DFT results

r2SCAN predicts that CsGaH4 [P42/nmc] has an average volume per atom of 20.1 Å^3/atom.
In experiments on LaMnSi2 (Cmcm), the volume is 18.86 Å³/atom (293 K, diffraction). r2SCAN gives LaMnSi$_{2}$ [Pnma, No. 62] an average volume per atom of 19.7 Å^3/atom.
r2SCAN predicts that Y3Mg3RhAl2 [P-62m] has an average volume per atom of 22.8 Å^3/atom.
r2SCAN predicts that Ca$_{2}$Au$_{2}$SbP [P3m1, No. 156] has an average volume per atom of 23.3 Å^3/atom.